First-principles data

Experimentally, SmPd2Al3 (P6/mmm) has a = 5.413, c = 4.2 Å (diffraction). When SmPd2Al3 (space group P6/mmm) is calculated with BEEF-vdW, the a-axis lattice constant is 5.445 Å and the unit cell dimension c is 4.267 Å.
In the lab, W (Im-3m) shows a = 3.165 Å (α, bcc, 298 K). We ran r²SCAN+rVV10 on wolfram (space group Im-3m) and found that its a-axis lattice constant is 3.161 Å.
When CdSnP2 (I-42d) is measured, a = 5.9, c = 11.518 Å (chalcopyrite, 298 K). When chalcopyrite cadmium tin diphosphide is calculated with revPBE+D3, the a-axis lattice constant is 5.883 Å and the unit cell dimension c is 11.486 Å.
Experimentally, Sr2RuO4 (I4/mmm) has a = 3.87, c = 12.74 Å (K2NiF4 type). We ran BLYP on K2NiF4-type SRO214 and found that its a-axis lattice constant is 3.934 Å and its unit cell dimension c is 13.026 Å.
When CsLaP4O12 (space group P21) is calculated with PBE0, the a-axis lattice constant is 7.275 Å, the b lattice parameter is 9.352 Å, the unit cell dimension c is 8.911 Å and the β is 99.34 degrees.
Experiment gives BeO (P63mc) a = 2.7, c = 4.38 Å (wurtzite). When wurtzite BeO (space group P63mc) is calculated with HSEsol, the a-axis lattice constant is 2.673 Å and the unit cell dimension c is 4.338 Å.
In the lab, YCu (Pm-3m) shows a = 3.476 Å (CsCl type, 298 K). When B2 YCu is calculated with rVV10, the a-axis lattice constant is 3.490 Å.
As measured, Ag (Fm-3m) has a = 4.087 Å (fcc, powder). When Ag (space group Fm-3m) is calculated with B3LYP, the a-axis lattice constant is 4.229 Å.
As measured, ZnIn2Te4 (I-4) has a = 6.122, c = 12.24 Å (defect chalcopyrite, 298 K). We ran PBE+D3 on defect chalcopyrite zinc indium telluride and found that its a-axis lattice constant is 6.113 Å and its unit cell dimension c is 12.331 Å.
In experiments on CaZn2 (Imma), a = 4.591, b = 7.337, c = 7.667 Å (on the paper's own axes). When CaZn2 (space group Imma) is calculated with DFT-PBE, the a-axis lattice constant is 4.587 Å, the b lattice parameter is 7.368 Å and the unit cell dimension c is 7.568 Å.
In experiments on Ca (Fm-3m), a = 5.582 Å (293 K). We ran DFT-r2SCAN on fcc Ca (space group Fm-3m) and found that its a-axis lattice constant is 5.568 Å.
As measured, Mn2O3 (Pbca) has a = 9.412, b = 9.418, c = 9.423 Å (diffraction, on the paper's own axes). We ran r²SCAN+rVV10 on Mn2O3 (space group Pbca) and found that its a-axis lattice constant is 9.355 Å, its b lattice parameter is 9.423 Å and its unit cell dimension c is 9.354 Å.
When KInSe2 (space group C2/c) is calculated with revPBE, the a-axis lattice constant is 11.898 Å, the b lattice parameter is 11.870 Å, the unit cell dimension c is 16.342 Å and the β is 100.37 degrees.
Experimentally, Na2S2 (P63/mmc) has a = 4.494, c = 10.228 Å (β, Li2O2 type, X-ray diffraction). When β-sodium disulphide is calculated with AM05, the a-axis lattice constant is 4.501 Å and the unit cell dimension c is 10.233 Å.
When TmNi2B2C (I4/mmm) is measured, a = 3.487, c = 10.586 Å (295 K, neutron diffraction). When TmNi2B2C (space group I4/mmm) is calculated with DFT-PBEsol, the a-axis lattice constant is 3.453 Å and the unit cell dimension c is 10.412 Å.
When Co2MnSn (Fm-3m) is measured, a = 6.01 Å (diffraction). We ran r²SCAN0 on L21 Co2MnSn and found that its a-axis lattice constant is 6.229 Å.
Experiment gives ZnFe2O4 (Fd-3m) a = 8.416 Å (spinel). We ran BLYP on franklinite (zinc iron oxide) and found that its a-axis lattice constant is 8.582 Å.
In experiments on Ta2Al (P42/mnm), a = 9.828, c = 5.232 Å (Nb2Al type). We ran HSE06+D3 on σ-Ta2Al (space group P4_2/mnm) and found that its a-axis lattice constant is 9.771 Å and its unit cell dimension c is 5.114 Å.
When CsVO3 (Pbcm) is measured, a = 5.393, b = 12.249, c = 5.786 Å (diffraction, on the paper's own axes). We ran HSEsol on CsVO3 (space group Pbcm) and found that its a-axis lattice constant is 5.422 Å, its b lattice parameter is 12.164 Å and its unit cell dimension c is 5.727 Å.
When Al2SiO4(OH)2 (space group Pnma) is calculated with vdW-DF-cx, the a-axis lattice constant is 9.000 Å, the b lattice parameter is 8.555 Å and the unit cell dimension c is 4.677 Å.
Measurements on SmTe (Fm-3m) find a = 6.593 Å (NaCl type, powder, 300 K, X-ray diffraction). We ran DFT (LDA) on B1 samarium(II) telluride (4f electrons in the valence) and found that its a-axis lattice constant is 6.269 Å.
In the lab, Nb4AlC3 (P63/mmc) shows a = 3.12, c = 24.12 Å (MAX phase). When Nb4AlC3 MAX phase is calculated with BLYP, the a-axis lattice constant is 3.192 Å and the unit cell dimension c is 24.470 Å.
In experiments on Tm (P63/mmc), a = 3.538, c = 5.555 Å (hcp). When hcp Tm (space group P63/mmc) is calculated with r²SCANh, the a-axis lattice constant is 3.533 Å and the unit cell dimension c is 5.696 Å.
Measurements on Pd2Si (P-62m) find a = 6.528, c = 3.437 Å (Fe2P type (C22), Si-rich limit). We ran DFT-HSE06 on Fe2P-type dipalladium silicide and found that its a-axis lattice constant is 6.439 Å and its unit cell dimension c is 3.503 Å.
When Na2Ti2Sb2O (I4/mmm) is measured, a = 4.144, c = 16.561 Å (anti-K2NiF4 type). We ran BLYP on Na2Ti2Sb2O (space group I4/mmm) and found that its a-axis lattice constant is 4.212 Å and its unit cell dimension c is 16.999 Å.
Experiment gives Mg2SiO4 (Pnma) a = 10.18, b = 5.976, c = 4.746 Å (77 K, diffraction, on the paper's own axes). When olivine dimagnesium silicate is calculated with PBE0, the a-axis lattice constant is 10.201 Å, the b lattice parameter is 5.977 Å and the unit cell dimension c is 4.750 Å.
When BeTe (F-43m) is measured, a = 5.63 Å (zincblende). When zinc-blende beryllium telluride is calculated with DFT-PBE, the a-axis lattice constant is 5.665 Å.
When Au (Fm-3m) is measured, a = 4.079 Å (fcc, 298 K, X-ray diffraction). When fcc gold is calculated with HSE06+D3, the a-axis lattice constant is 4.056 Å.
When CdSnAs2 (I-42d) is measured, a = 6.092 Å (chalcopyrite, X-ray diffraction). When chalcopyrite cadmium tin diarsenide is calculated with PBE0, the a-axis lattice constant is 6.140 Å and the unit cell dimension c is 12.011 Å.
In experiments on Ni2ZrSn (Fm-3m), a = 6.276 Å (diffraction). We ran r²SCAN+rVV10 on Ni2ZrSn (space group Fm-3m) and found that its a-axis lattice constant is 6.243 Å.
As measured, CaMoO4 (I41/a) has a = 5.24, c = 11.46 Å (H0_4). We ran SCAN on scheelite-type calcium molybdenum oxide (space group I4_1/a) and found that its a-axis lattice constant is 5.211 Å and its unit cell dimension c is 11.336 Å.
Experiment gives Ba3Ho2P4S16 (Pbcn) a = 19.088, b = 10.248, c = 12.565 Å (293 K, diffraction, on the paper's own axes). When Ba3Ho2P4S16 (space group Pbcn) is calculated with revPBE+D3, the a-axis lattice constant is 18.828 Å, the b lattice parameter is 10.126 Å and the unit cell dimension c is 12.447 Å.